{"compound": "CoCuLaBaO5", "space_group": "P4mm, no. 99", "method": "r²SCAN+U", "calculated band gap [eV]": 1.1}
{"compound": "Al3Mg4", "space_group": "P6_3/m, no. 176", "method": "r2SCAN", "energy of formation [eV/atom]": 0.0}
{"compound": "TlSe-type GaInSe2", "method": "r²SCAN+rVV10", "density [g/cm³]": 5.62}
{"compound": "BiPtHf6", "space_group": "Pm-3, no. 200", "method": "r2SCAN", "interband ε2 (0.5 eV)": 98, "interband ε2 (0.75 eV)": 51, "interband ε2 (1 eV)": 51, "interband ε2 (1.25 eV)": 34, "interband ε2 (1.5 eV)": 37, "interband ε2 (2 eV)": 28}
{"compound": "ZnAg3F8", "space_group": "Cm, no. 8", "method": "r2SCAN", "largest spin moment within a sphere [μB]": 0.43}
{"compound": "Lu3O4Br", "space_group": "Cmcm, no. 63", "method": "r2SCAN", "electrons per atom (filled shells, Br 4p)": 5.4, "band centre from the valence band top (filled shells, Br 4p) [eV]": -1.80}
{"compound": "TlCs6As3", "space_group": "P2_1/m, no. 11", "method": "r²SCAN+rVV10", "field gradient Vzz (Tl) [×10²¹ V/m²]": 54.1, "field gradient's asymmetry (Tl)": 0.12}
{"compound": "C7H3NO6U", "space_group": "P2_12_12_1, no. 19", "method": "r²SCAN+rVV10 shifted to the HSE06 gap", "refractive index at 589 nm (along a)": 1.68, "refractive index at 589 nm (along b)": 1.81, "refractive index at 589 nm (along c)": 1.86}
{"compound": "GaV6Si", "space_group": "Pm-3, no. 200", "method": "r²SCAN+SOC", "spin magnetisation [T]": 0.26}
{"compound": "C30H40FeN2S6", "space_group": "P-1, no. 2", "method": "r²SCAN+rVV10", "hole mass (at 11° from [1−10]) [m_e]": 10, "hole mass (at 18° from [11−1]) [m_e]": 37}
{"compound": "PdRhScY", "space_group": "F-43m, no. 216", "method": "r2SCAN", "energy of formation [eV/atom]": -0.9}
{"compound": "full-Heusler SnZrCo2", "method": "r2SCAN", "net moment [μB/atom]": 0.5, "experiment": "saturation moment per atom 0.378 μB (L2_1)"}
{"compound": "Pt5CaSi3", "space_group": "Cmcm, no. 63", "method": "r2SCAN", "interband ε2 (0.5 eV)": 50, "interband ε2 (0.75 eV)": 34, "interband ε2 (1 eV)": 27, "interband ε2 (1.25 eV)": 22, "interband ε2 (1.5 eV)": 21, "interband ε2 (2 eV)": 18}
{"compound": "Er2TbTl3Se6", "space_group": "C2/m, no. 12", "method": "r²SCAN+rVV10", "band centre from the valence band top (filled shells, Se 4p) [eV]": -2.76}
{"compound": "Ti2CoAl3", "space_group": "P63/mmc", "method": "r2SCAN", "permittivity at 633 nm (ε1)": 0.39, "permittivity at 633 nm (ε2)": 24}
{"compound": "Rb3AsCl7", "space_group": "P4/mbm, no. 127", "method": "r²SCAN+rVV10", "volume [Å³/atom]": 29}
{"compound": "TiS", "space_group": "Pnma, no. 62", "method": "r2SCAN", "resistivity times mean free path along worst axis [×10⁻¹⁶ Ω m²]": 38.9}
{"compound": "Ga2ScY2", "space_group": "C2/m, no. 12", "method": "r2SCAN", "mean Bader basin volume (Y) [Å³]": 19.5, "mean Bader basin volume (Sc) [Å³]": 14.1, "mean Bader basin volume (Ga) [Å³]": 33.9}
{"compound": "Rb2P3", "space_group": "Fddd, no. 70", "method": "r²SCAN+rVV10", "volume [Å³/atom]": 31, "experiment": "Rb2P3 (Fmmm): volume 31.77 Å³/atom (diffraction)"}
{"compound": "MgY2Se", "space_group": "R-3m, no. 166", "method": "r²SCAN+rVV10", "energy of formation [eV/atom]": -1.0}
{"compound": "TiHfMg2", "space_group": "R3m, no. 160", "method": "r2SCAN", "field gradient Vzz (Hf) [×10²¹ V/m²]": 15.9, "field gradient's asymmetry (Hf)": 0.00, "quadrupole coupling size (Hf) [MHz]": 1298, "highest NQR line (Hf) [MHz]": 278, "field gradient Vzz (Ti) [×10²¹ V/m²]": 3.48, "field gradient's asymmetry (Ti)": 0.00}
{"compound": "RuZr6Te2", "space_group": "P-62m, no. 189", "method": "r2SCAN", "mean Bader basin volume (Zr) [Å³]": 18.0, "mean Bader basin volume (Ru) [Å³]": 26.8, "mean Bader basin volume (Te) [Å³]": 30.2}
{"compound": "Al3AuTa2", "space_group": "P6_3/mmc, no. 194", "method": "r2SCAN", "plasma frequency [eV]": 2.68, "rms Fermi velocity [×10⁵ m/s]": 4.57, "resistivity times mean free path [×10⁻¹⁶ Ω m²]": 32.2, "lowest plasma frequency [eV]": 2.18, "highest plasma frequency [eV]": 3.46, "resistivity times mean free path along best axis [×10⁻¹⁶ Ω m²]": 19.7}
{"compound": "YZrIn2", "space_group": "P4/mmm", "method": "r2SCAN", "energy of formation [eV/atom]": -0.5}
{"compound": "MgZnSeS", "space_group": "P3m1", "method": "r2SCAN", "electron density of states mass [m_e]": 0.18, "effective density of conduction states at 300 K [per cm³]": 2e+18, "distance to the next conduction band [eV]": 1.34, "hole mass [m_e]": 0.96, "hole density of states mass [m_e]": 2.0, "effective density of valence states at 300 K [per cm³]": 7.3e+19}
{"compound": "ScCuSeS", "space_group": "C2/m, no. 12", "method": "r2SCAN", "elastic constant (C46) [GPa]": -8.3}
{"compound": "Np3MnK4Te8", "space_group": "R-3m, no. 166", "method": "r²SCAN+rVV10", "net moment [μB/atom]": 1.0}
{"compound": "NpLaCs2S4", "space_group": "P-3m1, no. 164", "method": "r²SCAN+rVV10", "energy above hull [meV/atom]": 2, "cohesive energy [eV/atom]": 4.93, "density [g/cm³]": 5.10, "formation energy with spin-orbit coupling [eV/atom]": -2.035}
{"compound": "MoTiSr2O6", "space_group": "C2/m, no. 12", "method": "r²SCAN+U", "field gradient Vzz (Sr) [×10²¹ V/m²]": 2.45, "field gradient's asymmetry (Sr)": 0.96, "quadrupole coupling size (Sr) [MHz]": 18.1, "highest NQR line (Sr) [MHz]": 2.77, "field gradient Vzz (Ti) [×10²¹ V/m²]": -2.05, "field gradient's asymmetry (Ti)": 0.12}
{"compound": "LaPd4In6", "space_group": "P-6m2", "method": "r2SCAN", "interband ε2 (0.5 eV)": 98, "interband ε2 (0.75 eV)": 62, "interband ε2 (1 eV)": 44, "interband ε2 (1.25 eV)": 35, "interband ε2 (1.5 eV)": 24, "interband ε2 (2 eV)": 15}
{"compound": "CeB2O4Br", "space_group": "P-1, no. 2", "method": "r²SCAN+U", "energy of formation [eV/atom]": -2.9}
{"compound": "NpLaSr2O6", "space_group": "P2_1/c, no. 14", "method": "r²SCAN+U", "net moment [μB/atom]": 0.0}